First-principles data

formula & symmetry & system & measured & method & remark & result \\
\hline
Sc3CoAl3Ge2 & P-62m & +1% biaxial strain in the (10-10) plane & - & r2SCAN+rVV10 & - & density of states N(E) averaged over approximately E_F ± 0.2 eV 0.295 states/eV per atom; E_strain 2.583 meV/atom; average in-plane normal stress (+ tensile, − compressive) 2.392 GPa \\
La2Ni3Sn & P-6m2 & - & - & r2SCAN meta-GGA & - & ρ_calc 7.281 g/cm³; ⟨d_NN⟩ 2.676 angstrom; unit-cell edge length a 4.265 angstrom; lattice constant c 8.290 angstrom; Sn-site bond length averaged over the 3 nearest neighbours 2.462 angstrom \\
Y₃ZrO & Pm3̄m, no. 221 & - & - & DFT (PBEsol) & - & lowest zone-center optical phonon frequency (negative if imaginary) 129.3 cm⁻¹; electron-phonon coupling constant λ 0.563; mean free path l_e of conduction electrons at room temperature 2.892 nm \\
scheelite strontium tungsten oxide & I4₁/a, no. 88 & under uniaxial strain of +1.6% in the [110] direction & unstrained SrWO4 (I41/a): static permittivity 8.6 (powder, microwave permittivity measurement) & DFT (PBEsol) & - & ε(0) 9.6 \\
Hg₂SiSe₂S₂ & P1, no. 1 & - & - & DFT (PBEsol) & doubtful & ε(0) 16.1 \\
TaZr2Si3C6 & P3m1 & - & - & PET-MAD-S 1.6 (machine-learned potential) & - & formation energy per atom -0.11 eV per atom \\
Rb₂PdH₆ & Fm3̄m, no. 225 & external pressure of 3 GPa & - & PBEsol+DMFT & - & largest long-lived d-shell local moment in the paramagnetic state 0.026 μ_B; highest instantaneous on-site magnetic moment of the d electrons 0.838 μ_B \\
HgCdSSe & P63mc & on the lattice of HgZnSSe & - & PET-OMat-S (machine-learned potential) & without LO-TO splitting & highest phonon wavenumber at q = 0 (without LO–TO splitting) 307 cm⁻¹ \\
Al₄N₂PSb & Pm, no. 6 & under uniaxial strain of +1.5% in the [001] direction & - & BLYP & - & cell volume per atom 17.2 Å3/atom \\
RbCN & Pmmn, no. 59 & in the KCN lattice & - & revPBE0 & - & calculated E_g (direct) 7.903 eV \\
ScLa₂ & C2/c, no. 15 & - & - & MS2 & doubtful: it includes the strain energy of another functional's geometry & formation energy per atom 0.07 eV per atom \\
Zr4IrGa & I422 & - & - & PET-OMat-S (machine-learned potential) & without LO-TO splitting & highest phonon wavenumber at q = 0 (without LO–TO splitting) 232 cm⁻¹ \\
Sc₃InBN₅ & Imm2, no. 44 & - & - & r2SCAN meta-GGA & - & ρ_calc 4.808 g/cm³; ⟨d_NN⟩ 2.015 angstrom; unit-cell edge length a 3.125 angstrom; unit cell dimension b 4.213 angstrom; lattice constant c 17.34 angstrom; B-site bond length averaged over the 6 nearest neighbours 2.217 angstrom \\
K₂NbO₃F & I4mm, no. 107 & - & - & r2SCAN meta-GGA & - & lowest zone-center optical phonon frequency (negative if imaginary) 71.05 cm⁻¹; mean clamped-ion dielectric constant 3.451; n_∞ (orientational average) 1.858; birefringence (n_e − n_o) -0.314 \\
CaGe₂Al₂ & P4/nmm, no. 129 & - & - & DFT (PBEsol) & - & formation energy per atom -0.27 eV per atom \\
ZrSnS₂Se₂ & Cm, no. 8 & - & - & rVV10 & - & calculated electronic band gap 0.00 eV \\
Hg₃Cu & I4/mmm, no. 139 & - & - & DFT (PBEsol) & - & cell volume per atom 19.1 Å3/atom \\
D019 MoIr₃ & - & under biaxial strain of +0.75% in the (0001) plane & unstrained MoIr3 (P63/mmc): volume 14.29 Å³/atom (diffraction) & r2SCAN meta-GGA & - & cell volume per atom 14.5 Å3/atom \\
YInW2O8 & P-3m1 & - & - & HSE06 hybrid DFT & - & calculated electronic band gap 5.21 eV \\
Sb₄SeTe₅ & C2/m, no. 12 & - & - & DFT (PBEsol) & - & cell volume per atom 31.7 Å3/atom \\
Hf₄Nb₄ZnIn & Cmmm, no. 65 & - & - & r2SCAN meta-GGA & - & cell volume per atom 19.6 Å3/atom \\
LaYV₂O₈ & I4̄m2, no. 119 & external pressure of 9 GPa & - & r2SCAN meta-GGA & - & relative volume change -6.015 % \\
CdTlAsSe & R3m & - & - & TPSS & - & formation energy per atom -0.19 eV per atom \\
Cs₄AuCuAs₂ & C2/m, no. 12 & under uniaxial strain of -1.5% in the [100] direction & - & DFT (PBEsol) & - & E_strain 0.448 meV/atom; σ_uniaxial (tensile > 0) -0.272 GPa \\
Nb3Rh & Pm-3n & - & - & r2SCAN meta-GGA & - & density of states N(E) averaged over approximately E_F ± 0.4 eV 0.821 states/eV per atom; Hill shear modulus 94.44 GPa; polycrystalline Young's modulus (Hill) 247.1 GPa; C11 405.3 GPa; C12 119.5 GPa; C44 71.15 GPa \\
K₂AgNbO₄ & I4̄, no. 82 & - & - & r2SCAN meta-GGA & - & formation energy per atom -2.00 eV per atom \\
LaZnSi & P6₃/mmc, no. 194 & - & - & optB86b-vdW & - & lowest zone-center optical phonon frequency (negative if imaginary) 92.62 cm⁻¹ \\
Si₄C₃Ge & P4̄3m, no. 215 & external pressure of 16 GPa & - & MS2 & - & cell volume per atom 11.7 Å3/atom \\
arsenic mononitride & C2/m, no. 12 & - & - & DD-r2SCANH & - & calculated E_g (direct) 3.203 eV \\
WMo₃Se₈ & P6̄m2, no. 187 & under uniaxial strain of +1.5% in the [112̄0] direction & - & PET-OMAD-S+D3(BJ) (machine-learned potential) & without LO-TO splitting & highest phonon wavenumber at q = 0 (without LO–TO splitting) 355 cm⁻¹ \\
B₂AsP & P3m1, no. 156 & 1/1 SL & - & PET-MAD-S 1.6 (machine-learned potential) & - & Tr(κ_L)/3 at room temperature 335.6 W/mK; in-plane (⊥ c) lattice thermal conductivity at room temperature 387.0 W/mK; κ_L,c(300 K) 232.8 W/mK; directionally averaged lattice thermal conductivity at room temperature without isotope scattering 354.1 W/mK \\
PbMgS₂ & R3̄m, no. 166 & - & - & DFT (PBEsol) & - & formation energy per atom -0.97 eV per atom \\